{"formula": "Ca2La4Mn2ON", "sg": "I4/mmm", "xc": "r2SCAN", "volume [Å³ per atom]": 25.5}
{"formula": "Co2ZrGe2", "sg": "I4/mmm", "case": "+0.8% biaxial strain in the (110) plane", "xc": "r2SCAN", "volume [Å³ per atom]": 14.5}
{"formula": "Ca₂Y₄PtAu₅", "sg": "I4/mmm", "xc": "r2SCAN", "volume [Å³ per atom]": 22.9}
{"formula": "LiLu₂RuO₆", "sg": "P2₁/c", "case": "-1.6% [010] uniaxial strain", "xc": "PET-OMat-S (machine-learned potential)", "volume [Å³ per atom]": 11.0}
{"formula": "CaFe2Si2N", "sg": "I4/mmm", "xc": "PBEsol", "volume [Å³ per atom]": 13.6}
{"formula": "Ca₂PdPt", "sg": "Fm3̄m", "xc": "r2SCAN", "volume [Å³ per atom]": 21.0}
{"formula": "L10 AuCu", "sg": "P4/mmm", "case": "-2.4% uniaxial strain along [001]", "lab value": "unstrained AuCu (P4/mmm): volume 14.39 Å³/atom (diffraction)", "xc": "HSE12", "volume [Å³ per atom]": 14.7}
{"formula": "V2B3", "sg": "Cmcm", "lab value": "volume 8.41 Å³/atom (diffraction)", "xc": "HSE06", "volume [Å³ per atom]": 8.1}
{"formula": "PbSnO3", "sg": "R-3", "lab value": "PbSnO3 (Fd-3m): volume 15.39 Å³/atom (diffraction)", "xc": "r2SCAN", "volume [Å³ per atom]": 17.4}
{"formula": "RbAuS₂", "sg": "P4/mbm", "xc": "BEEF-vdW", "volume [Å³ per atom]": 28.5}
{"formula": "chalcopyrite cadmium tin phosphide", "xc": "r2SCAN+D3(BJ)", "volume [Å³ per atom]": 25.1}
{"formula": "NaMgAs", "sg": "P4/nmm", "lab value": "volume 23.26 Å³/atom (diffraction)", "xc": "BEEF-vdW", "volume [Å³ per atom]": 23.4}
{"formula": "ZrTi₂InC", "sg": "P4/mmm", "xc": "N12", "volume [Å³ per atom]": 16.0}
{"formula": "europium oxyfluoride", "sg": "R3̄m", "xc": "HISS", "volume [Å³ per atom]": 13.9}
{"formula": "Zr6WPt", "sg": "I4/mmm", "case": "-0.8% uniaxial strain along [110]", "xc": "GAM", "volume [Å³ per atom]": 21.1}
{"formula": "Cs₃As₂Cl₉", "sg": "P3̄m1", "xc": "r2SCAN", "volume [Å³ per atom]": 30.8}